{"compound": "MoO4W", "space_group": "Pc, #7", "method": "DFT-PBEsol", "density of states within about 0.4 eV of the Fermi energy [states/eV per atom]": 0.374}
{"compound": "BiAlSe3", "space_group": "R3c", "method": "MACE-MPA-0 (machine-learned potential)", "remark": "without LO-TO splitting", "highest phonon wavenumber at q = 0 (without LO–TO splitting) [cm⁻¹]": 239}
{"compound": "MoZrS4", "space_group": "Cmmm", "method": "DFT-PBE", "density of states within about 0.2 eV of the Fermi energy [states/eV per atom]": 0.774}
{"compound": "yavapaiite-type BaO8P2Sn", "system": "+2.4% uniaxial strain along [001]", "method": "DFT-PBE", "theoretical min. direct gap [eV]": 3.304, "measured": "unstrained BaO8P2Sn (C2/m): optical gap 3.65 eV (UV absorption edge, UV-Vis absorption)"}
{"compound": "MnGeN2", "space_group": "P3m1", "system": "+1% biaxial strain in the (0001) plane", "method": "DFT-PBE", "remark": "not the ground state; doubtful", "net spin moment [Bohr magnetons per atom]": 0.69}
{"compound": "AgBiO12V4", "space_group": "P-1, #2", "method": "HSE03", "theoretical min. direct gap [eV]": 2.503}
{"compound": "O6Pb2SnZr", "space_group": "P4/mmm, #123", "method": "SevenNet-0 (machine-learned potential)", "cell volume per atom [Å³/atom]": 14.5}
{"compound": "YSb", "space_group": "P63/mmc", "method": "PET-OMat-S (machine-learned potential)", "incompressibility [GPa]": 57, "measured": "YSb (NaCl type, Fm-3m): bulk modulus 66 GPa"}
{"compound": "AlAs4B4Sb", "space_group": "Cm, #8", "system": "+4.5% shear strain between [010] and [001]", "method": "HSE06@PBE", "theoretical min. direct gap [eV]": 1.541}
{"compound": "TlAlSe2", "space_group": "I4/mcm", "method": "mBJ", "theoretical bandgap [eV]": 1.02}
{"compound": "CuAu-ordered GaAlN2", "space_group": "P-4m2", "system": "+3% uniaxial strain along [001], other dimensions held", "method": "DFT-PBE", "theoretical min. direct gap [eV]": 2.396}
{"compound": "Ge9Si", "space_group": "R3m", "system": "-2% uniaxial strain along [11-20]", "method": "DFT (LDA)", "mean ε_trans [%]": 0.394}
{"compound": "FeMnNi3Pd3", "space_group": "P-4m2, #115", "method": "DFT-PBEsol", "density of states within about 0.2 eV of the Fermi energy [states/eV per atom]": 0.684, "degree of spin polarisation around E_F [%]": -39.59, "maximum local spin moment [Bohr magnetons]": 3.676}
{"compound": "SSe2TeZn4", "space_group": "P3m1, #156", "system": "+1.6% biaxial strain in the (0001) plane", "method": "DFT-PBE", "cell volume per atom [Å³/atom]": 24.7}
{"compound": "In6AlPAs6", "space_group": "Cm", "method": "DFT (r2SCAN)", "ΔE_f [eV atom⁻¹]": -0.42}
{"compound": "tetragonal perovskite barium titanate", "system": "+3% biaxial strain in the (100) plane", "method": "DFT-PBEsol", "cell volume per atom [Å³/atom]": 13.3, "measured": "unstrained BaTiO3 (P4mm): volume 12.86 Å³/atom (diffraction)"}